DFT results

DFT (PBEsol) run on TiSn3S6Se2 (C2), (100) biaxial strain, ε = +1.6% (remark: doubtful: the gap is so narrow that the bands may be crossed or inverted) finished: calculated E_g (direct) = 0.134 eV
rev-vdW-DF2 run on Mg3Sn4GeO8 (Pm), 1.5 GPa finished: calculated E_g (direct) = 0.821 eV
optB88-vdW run on Rb4HfS4 (I-42m), 1 GPa finished: calculated E_g (direct) = 2.415 eV
HSE06@PBE run on InAl3As2P2 (Pm), on the lattice of GaAl3As2P2 finished: calculated E_g (direct) = 2.112 eV
DFT-LDA run on monoclinic ferrocene (C10H10Fe), 3 GPa finished: calculated E_g (direct) = 2.582 eV
HSE06 hybrid DFT run on Sn4SO7 (R3), shear strain of +4.5% between the [0001] and [1-100] directions finished: calculated E_g (direct) = 1.690 eV, E_strain = 6.737 meV/atom, shear stress = 3.953 GPa
HSE06 hybrid DFT run on SrNiO3 (P63mc), -0.75% biaxial strain in the (11-20) plane finished: calculated E_g (direct) = 3.236 eV, E_strain = 1.043 meV/atom, mean in-plane stress σ_∥ (positive = tensile) = -1.618 GPa
r2SCAN meta-GGA run on Pb4Sn2S3Se3 (Cm), -1.5% biaxial strain in the (100) plane finished: calculated E_g (direct) = 0.400 eV
rev-vdW-DF2 run on Ti4O4TeS3 (I4mm), at the lattice parameters of Zr4O4TeS3 (remark: doubtful: the gap is so narrow that the bands may be crossed or inverted) finished: calculated E_g (direct) = 0.190 eV
rVV10 run on C4H5NO4S (P-1), (001) biaxial strain, ε = +1.5% finished: calculated E_g (direct) = 3.529 eV
MGGAC run on Cd3Zn3S2Se4 (Pm) finished: calculated E_g (direct) = 1.921 eV
DFT (PBEsol) run on PbSrSbBr (R3m) finished: calculated E_g (direct) = 1.248 eV
HSE12s run on Mg2Cd5Te7 (R3m), (0001) biaxial strain, ε = +2.25% finished: calculated E_g (direct) = 1.702 eV
HSE06@PBE run on PbSb2O6 (P-31m), at 2.5 GPa finished: calculated E_g (direct) = 3.591 eV
DFT (PBEsol) run on K4InBrCl4 (Cm), (001) biaxial strain, ε = +2.4% finished: calculated E_g (direct) = 3.107 eV
PBE0@PBE run on cubic potassium hexafluorosilicate finished: calculated E_g (direct) = 10.59 eV [experiment: optical gap 9.6 eV (powder, 7.3 K, exciton peak in synchrotron VUV luminescence excitation spectrum)]
r2SCAN0 run on C12H4Br4O2 (P2_1/c), 2 GPa finished: calculated E_g (direct) = 2.289 eV
HSE06 hybrid DFT run on ordered AlP0.5Sb0.5 (I-42d), [100] axis strained uniaxially by -2.4% finished: calculated E_g (direct) = 1.870 eV, m_h* (harmonic average over directions) = 0.303 m_e, E_strain = 3.279 meV/atom, tension-positive uniaxial stress = -1.731 GPa
HSE06+D3 run on C16H8F6O6S2 (P-1), at 6 GPa finished: calculated E_g (direct) = 2.305 eV
M06-SX run on BeHg3S4 (P-43m) finished: calculated E_g (direct) = 1.703 eV
SCAN run on TaIrAgAl (F-43m) finished: calculated E_g (direct) = 1.038 eV
HSE12s run on Be2Ge2P3Sb (C2) finished: calculated E_g (direct) = 1.375 eV
SCAN0 run on In2ZrCl6 (P-31m) finished: calculated E_g (direct) = 3.965 eV
N12-SX run on Cs2BaTe2 (Ibam) finished: calculated E_g (direct) = 2.799 eV
HSE06+D3(BJ) run on C6H11NO2 (P-1), [010] axis strained uniaxially by +1.5% (remark: doubtful: a label or description may not fit the structure that was computed) finished: calculated E_g (direct) = 6.604 eV, m_h* (harmonic average over directions) = 3.653 m_e
HSE06 hybrid DFT run on GaSiO3 (P-31m), shear strain of +2.25% between the [1-100] and [0001] directions finished: calculated E_g (direct) = 5.394 eV, m_h* (harmonic average over directions) = 0.590 m_e, E_strain = 0.833 meV/atom, shear stress = 1.028 GPa
M05-2X run on Cd3Zn3Se5Te (P3m1), under biaxial strain of +1.6% in the (0001) plane, other dimensions fixed finished: calculated E_g (direct) = 3.704 eV
PBEsol+D3(BJ) run on Xe (P63/mmc), at 4 GPa finished: calculated E_g (direct) = 6.358 eV [experiment: Xe (solid, Fm-3m) at ambient pressure: band gap 9.3 eV (55 K)]
HSE06 hybrid DFT run on CdZn4Se3Te2 (Cm) finished: calculated E_g (direct) = 1.724 eV
r2SCAN+D3(BJ) run on KSbI4 (C2/m), under biaxial strain of +1.5% in the (100) plane, other dimensions fixed finished: calculated E_g (direct) = 1.794 eV
HSE06 hybrid DFT run on Zr2Hf2PtSe10 (P3m1) finished: calculated E_g (direct) = 1.499 eV
HSE06 hybrid DFT run on AgAu3In4O8 (Imm2) finished: calculated E_g (direct) = 1.029 eV